Calculated properties

hybrid DFT (HSE06) gives Pb5Se4Te (R-3m) (+2% biaxial strain in the (0001) plane) a cell length a of 4.499 Å, a unit cell dimension c of 52.96 Å, a mass per unit volume of 7.938 g/cm3, an average distance from each atom to its closest neighbor of 3.127 Å, a shortest bond length from Pb to its first coordination sphere of 3.110 Å and a longest Pb bond length in the first coordination shell of 3.245 Å.
DFT-PBEsol gives rock-salt LaAs (Fm-3m) a cell length a of 6.110 Å, a mass per unit volume of 6.227 g/cm3, an average distance from each atom to its closest neighbor of 3.055 Å and an average nearest-neighbor distance around As (CN = 6) of 3.055 Å. Experiment gives LaAs (Fm-3m) a = 6.13 Å (NaCl type (B1)).
DFT (r2SCAN) predicts that Cs5F4Cl (C2/m) has a cell length a of 14.47 Å, a b-axis lattice constant of 4.354 Å, a unit cell dimension c of 10.91 Å, a mass per unit volume of 4.297 g/cm3, an average distance from each atom to its closest neighbor of 3.012 Å and a ∠(a, c) of the conventional cell of 119.3 °.
DFT (r2SCAN) predicts that Mg2Cd2HgTe5 (Imm2) has a cell length a of 4.629 Å, a b-axis lattice constant of 23.09 Å, a unit cell dimension c of 6.490 Å, a mass per unit volume of 5.322 g/cm3, an average distance from each atom to its closest neighbor of 2.810 Å and a shortest bond length from Hg to its first coordination sphere of 2.850 Å.
DFT (r2SCAN) predicts that Ga2AlNP2 (Imm2) (at 2 GPa) has a cell length a of 3.597 Å, a b-axis lattice constant of 3.651 Å, a unit cell dimension c of 14.97 Å, a mass per unit volume of 4.093 g/cm3, an average distance from each atom to its closest neighbor of 2.151 Å and a shortest bond length from P to its first coordination sphere of 2.282 Å.
DFT (r2SCAN) gives Ta2CrRu (Fm-3m) a cell length a of 6.237 Å, a mass per unit volume of 14.10 g/cm3 and an average distance from each atom to its closest neighbor of 2.700 Å.
DFT (r2SCAN) predicts that ZnHfO3 (R3c) has a cell length a of 5.282 Å, a unit cell dimension c of 14.33 Å, a mass per unit volume of 8.399 g/cm3, an average distance from each atom to its closest neighbor of 2.002 Å, a shortest bond length from Zn to its first coordination sphere of 1.990 Å and a longest Zn bond length in the first coordination shell of 1.990 Å.
r2SCAN+D3(BJ) predicts that Ga3Al3TeSe2S3 (P31m) (-2% biaxial strain in the (0001) plane) has a cell length a of 6.320 Å, a unit cell dimension c of 8.195 Å, a mass per unit volume of 3.936 g/cm3, an average distance from each atom to its closest neighbor of 2.385 Å, a shortest bond length from Al to its first coordination sphere of 2.325 Å and a longest Al bond length in the first coordination shell of 2.472 Å.
DFT (r2SCAN) predicts that Ca2PtPd (Fm-3m) has a cell length a of 6.954 Å, a mass per unit volume of 7.539 g/cm3 and an average distance from each atom to its closest neighbor of 3.011 Å.
hybrid DFT (HSE06) predicts that Ba2Sr2P2O (I4/mmm) (+2% biaxial strain in the (001) plane) has a cell length a of 4.961 Å, a unit cell dimension c of 16.60 Å, a mass per unit volume of 4.290 g/cm3, an average distance from each atom to its closest neighbor of 2.817 Å, a shortest bond length from Sr to its first coordination sphere of 2.481 Å and a longest Sr bond length in the first coordination shell of 2.481 Å.
DFT (r2SCAN) predicts that In2S3 (R-3c) has a cell length a of 6.601 Å, a unit cell dimension c of 17.73 Å, a mass per unit volume of 4.852 g/cm3 and an average distance from each atom to its closest neighbor of 2.569 Å. As measured, it has a = 6.561, c = 17.57 Å (diffraction). As measured, In2S3 (β, I41/amd) has a density of 4.613 g/cm³ (single crystal).
hybrid DFT (HSE06) gives CdZn2STe2 (I-4m2) (-3% uniaxial strain along [001]) a cell length a of 4.319 Å, a unit cell dimension c of 17.63 Å, a mass per unit volume of 5.356 g/cm3, an average distance from each atom to its closest neighbor of 2.564 Å, a shortest bond length from Cd to its first coordination sphere of 2.783 Å and a longest Cd bond length in the first coordination shell of 2.783 Å.
DFT (r2SCAN) gives Hg3ZnTe4 (I-42m) a cell length a of 6.455 Å, a unit cell dimension c of 12.89 Å, a mass per unit volume of 7.278 g/cm3 and an average distance from each atom to its closest neighbor of 2.727 Å.
DFT (r2SCAN) predicts that AgZn2AlO4 (I-42m) has a cell length a of 4.817 Å, a unit cell dimension c of 8.354 Å, a mass per unit volume of 5.648 g/cm3 and an average distance from each atom to its closest neighbor of 1.891 Å.
DFT (r2SCAN) predicts that Ra2ZnSeO6 (Fm-3m) has a cell length a of 8.130 Å, a mass per unit volume of 8.560 g/cm3 and an average distance from each atom to its closest neighbor of 2.096 Å.
DFT (r2SCAN) gives GaP a cell length a of 5.451 Å, a mass per unit volume of 4.129 g/cm3, an average distance from each atom to its closest neighbor of 2.361 Å and an average nearest-neighbor distance around Ga (CN = 4) of 2.361 Å. Experiment gives GaP (F-43m) a = 5.451 Å (cubic, 300 K) and a density of 4.13 g/cm³ (theoretical density).
DFT (r2SCAN) gives AlBNP (P3m1) a cell length a of 3.157 Å, a unit cell dimension c of 5.305 Å, a mass per unit volume of 3.001 g/cm3, an average distance from each atom to its closest neighbor of 1.772 Å, a shortest bond length from P to its first coordination sphere of 1.973 Å and a longest P bond length in the first coordination shell of 1.973 Å.
r2SCAN+D3(BJ) gives CuSiO3 (Pmma) (+1% biaxial strain in the (001) plane) (remark: not the ground state) a cell length a of 8.685 Å, a b-axis lattice constant of 2.857 Å, a unit cell dimension c of 4.560 Å, a mass per unit volume of 4.098 g/cm3, an average distance from each atom to its closest neighbor of 1.685 Å and a shortest bond length from O to its first coordination sphere of 1.615 Å. In the lab, CuSiO3 (orthorhombic, CuGeO3 type, Pmma) shows a = 8.774, b = 2.833, c = 4.636 Å (powder, standard setting, X-ray diffraction, on the paper's own axes).
DFT (r2SCAN) gives InAl4N5 (R-3m) (+0.8% biaxial strain in the (0001) plane) a cell length a of 2.965 Å, a unit cell dimension c of 36.34 Å, a mass per unit volume of 5.271 g/cm3, an average distance from each atom to its closest neighbor of 2.074 Å, a shortest bond length from In to its first coordination sphere of 2.258 Å and a longest In bond length in the first coordination shell of 2.258 Å.
DFT-PBEsol gives La4CuZn (P4/mmm) a cell length a of 3.710 Å, a unit cell dimension c of 11.63 Å, a mass per unit volume of 7.102 g/cm3 and an average distance from each atom to its closest neighbor of 3.129 Å.
DFT (r2SCAN) predicts that B2NP (P-4m2) (-2% uniaxial strain along [001]) has a cell length a of 2.914 Å, a unit cell dimension c of 4.053 Å, a mass per unit volume of 3.213 g/cm3, an average distance from each atom to its closest neighbor of 1.732 Å, a shortest bond length from B to its first coordination sphere of 1.684 Å and a longest B bond length in the first coordination shell of 1.877 Å.
DFT (r2SCAN) predicts that Pd2AuCu2 (C2/m) has a cell length a of 8.321 Å, a b-axis lattice constant of 3.914 Å, a unit cell dimension c of 5.821 Å, a mass per unit volume of 12.60 g/cm3, an average distance from each atom to its closest neighbor of 2.623 Å and a ∠(a, c) of the conventional cell of 131.7 °.
DFT (r2SCAN) predicts that RhCu3 (P-6m2) has a cell length a of 2.596 Å, a unit cell dimension c of 8.390 Å, a mass per unit volume of 9.955 g/cm3 and an average distance from each atom to its closest neighbor of 2.541 Å.
DFT (r2SCAN) predicts that Cs2MoCl4Br2 (I4/mmm) has a cell length a of 7.439 Å, a unit cell dimension c of 10.70 Å, a mass per unit volume of 3.720 g/cm3 and an average distance from each atom to its closest neighbor of 2.724 Å.